PET-OMAD-S (machine-learned potential) run on Ruddlesden-Popper Sr3Mo2O7 [I4/mmm], +1% biaxial strain in the (001) plane finished: volume = 13 Å³/atom
WC run on Ag2 Al4 Pd1 Zn1 [Amm2], biaxial ε∥ = -0.8%, (010) plane finished: volume = 16 Å³/atom
GGA-PBEsol run on Al1 Ga1 In2 N4 [Cm] finished: volume = 13 Å³/atom
GGA-PBE run on F1 N1 Sr2 [R-3m] finished: volume = 19 Å³/atom
GGA-PBE run on CsCl-type AuZn finished: volume = 16 Å³/atom; vs observed: volume = 15.58 Å³/atom (diffraction)
PBE+D3(BJ) run on Cd3 Na2 Te4 [P-43m], at 0.5 gigapascals finished: volume = 33 Å³/atom
GGA-PBE run on Ge1 Sn1 [Fmmm] finished: volume = 24 Å³/atom
GGA-PBE run on Co2 Fe15 Sm2 [Cm] finished: volume = 14 Å³/atom